zinc-blende HgSe: calculated and measured properties

Band gap: calculated: r2SCAN0 0.53 eV; PBE 0.00 eV; HSE06 0.00 eV; HISS, on the r2SCAN+rVV10 structure 0.13 eV; revPBE 0.00 eV; r2SCAN 0.00 eV; LDA 0.00 eV; revM11 3.34 eV; PBEsol+D3(BJ) 0.00 eV; SCAN 0.00 eV; PBE+U 0.00 eV; TASK 0.00 eV; optB86b-vdW 0.00 eV; PBEsol 0.00 eV | measured: 0.0 eV (zero-gap material)
Formation energy: calculated: PET-OMAD-S+D3(BJ) (machine-learned potential) -0.129 eV/atom; PET-OMat-S (machine-learned potential) -0.194 eV/atom; revPBE+D3 -0.125 eV/atom; LAK -0.071 eV/atom; LDA -0.184 eV/atom; BLYP -0.053 eV/atom; r2SCAN+rVV10, corrected for spin-orbit coupling -0.243 eV/atom; MACE-MPA-0 (a learned potential that was trained on PBE), at its own relaxed structure and not DFT's -0.216 eV/atom; r2SCAN -0.256 eV/atom; MACE-MPA-0+D3(BJ) (machine-learned potential) -0.193 eV/atom; vdW-DF2 -0.002 eV/atom; PBE0 -0.324 eV/atom; MS0 -0.225 eV/atom; HSE06 -0.322 eV/atom | measured: -59 kJ/mol, or -0.306 eV/atom (formation enthalpy, cubic)
Bulk modulus: calculated: LAK 43.3 GPa; PET-OMAD-S (machine-learned potential) 49.42 GPa; revTPSS 45.9 GPa; r2SCAN0 55.3 GPa; optB88-vdW 44.7 GPa; PBE0 51.2 GPa; HSE06 50.7 GPa; SG4 50.68 GPa; PBEsol 51.49 GPa; vdW-DF3-opt2 46.87 GPa; LDA 57.58 GPa; PET-MAD-S 1.6 (machine-learned potential) 45.96 GPa; PET-MAD-S 1.6+D3(BJ) (machine-learned potential) 48.24 GPa; r2SCAN 50 GPa | measured: 51.7 GPa (zincblende); 50 GPa (zincblende)
Volume: calculated: HSE06+D3 28.19 Å³/atom; PBE+U 30.76 Å³/atom; r2SCAN+rVV10 29 Å³/atom; PBEsol 29.02 Å³/atom; HSE06 29.57 Å³/atom; PBE0 29.42 Å³/atom; PET-OMATPES (a learned potential that was trained on r2SCAN), at its own relaxed structure and not DFT's 29.67 Å³/atom; r2SCAN0 28.9 Å³/atom; LDA 28.14 Å³/atom; vdW-DF-cx 29.28 Å³/atom; PBE 30.74 Å³/atom; BEEF-vdW 31.94 Å³/atom; r2SCAN 29.69 Å³/atom; r2SCAN+D3(BJ) 29.2 Å³/atom | measured: 27.98 Å³/atom (diffraction); 28.15 Å³/atom (diffraction); 28.07 Å³/atom (diffraction)
Debye temperature: calculated: PBEsol 146.6 K; r2SCAN 143.6 K; WC 143.9 K; LDA 148 K; SevenNet-l3i5 (machine-learned potential) 138.1 K; rVV10 126 K; CHGNet 0.3.0 (machine-learned potential) 57.85 K; PBE0 156 K; PBE 144.2 K; r2SCANh 148 K; HSE06 156 K; revPBE+D3(BJ) 126.4 K; PET-MAD-S 1.6+D3(BJ) (machine-learned potential) 132.5 K; B3LYP 154 K | measured: 151 K (from elastic constants, 10 MHz pulse-echo elastic constants)
C12: calculated: optB86b-vdW 43.3 GPa; PBEsol 46.5 GPa; revPBE 32.5 GPa; revTPSS 41.5 GPa; PBE0 45.2 GPa; r2SCAN 45.29 GPa; RPBE 30.9 GPa; LDA 52.45 GPa; SevenNet-0+D3(BJ) (machine-learned potential) 45.39 GPa; PBE 37.6 GPa; HSE06 44.7 GPa; Stillinger-Weber (force field) 42.16 GPa; MS2 45.4 GPa; revPBE+D3(BJ) 45.71 GPa | measured: 46.4 GPa (ultrasonic); 43.1 GPa (at 300 K, by pulse-echo sound-velocity measurements); 44 GPa (300 K); 43.07 GPa (300 K, 10 MHz ultrasonic pulse-echo)
C44: calculated: AM05 23.27 GPa; LDA 23.03 GPa; r2SCAN 21.24 GPa; revPBE+D3(BJ) 17.6 GPa; vdW-DF2 15.4 GPa; HSEsol 25.1 GPa; SevenNet-0 (machine-learned potential) 13.4 GPa; PBE0 24.4 GPa; HSE06 24.3 GPa; LAK 20.6 GPa; PBE 21 GPa; r2SCANh 22.2 GPa; PBE+D3 18.3 GPa; PBEsol 22.3 GPa | measured: 22.7 GPa (ultrasonic wave velocities); 22 GPa (at 300 K, by pulse-echo sound-velocity measurements); 22.01 GPa (300 K, 10 MHz ultrasonic pulse-echo)
TO phonon: calculated: LDA 132 cm⁻¹; r2SCAN 115 cm⁻¹; optB86b-vdW 118 cm⁻¹; r2SCAN0 118 cm⁻¹; RPBE 98.2 cm⁻¹; HSE06 119 cm⁻¹; B3LYP 105 cm⁻¹; PBE0 118 cm⁻¹; r2SCAN+D3 121 cm⁻¹; PBE 110 cm⁻¹; r2SCAN+rVV10 121 cm⁻¹; PBEsol 124 cm⁻¹; revPBE 101 cm⁻¹; PET-OMAD, harmonic, on a structure that the potential relaxed and DFT didn't 125 cm⁻¹ | measured: 130 cm⁻¹; 121 cm⁻¹ (cubic)
Highest zone-center phonon (calculated without LO-TO splitting): calculated: r2SCANh 117 cm⁻¹; MACE-MPA-0+D3(BJ) (machine-learned potential) 115.7 cm⁻¹; LDA 136.8 cm⁻¹; BLYP 96.3 cm⁻¹; HSE06 119 cm⁻¹; PBEsol 125.4 cm⁻¹; HSEsol 128 cm⁻¹; OFR2 121 cm⁻¹; PBE 110 cm⁻¹; PET-MAD-S 1.6 (machine-learned potential) 111.3 cm⁻¹; RPBE 98.2 cm⁻¹; MACE-MPA-0 (machine-learned potential) 104 cm⁻¹; PBE0 118 cm⁻¹; N12 116.7 cm⁻¹ | measured: 133 cm⁻¹ (90 K, Raman scattering); 132 cm⁻¹ (far-infrared reflectivity)
Poisson's ratio: calculated: PET-MAD-S 1.6+D3(BJ) (machine-learned potential) 0.388; optB88-vdW 0.383; vdW-DF-cx 0.387; LDA 0.381; PET-OMat-S (machine-learned potential) 0.334; PBE0 0.356; r2SCAN+D4 0.382; SevenNet-l3i5 (machine-learned potential) 0.368; PBEsol 0.372; r2SCAN 0.374; OFR2 0.383; revPBE+D3 0.397; HSE06 0.355; LAK 0.359 | measured: 0.361 (isotropic average of measured elastic constants)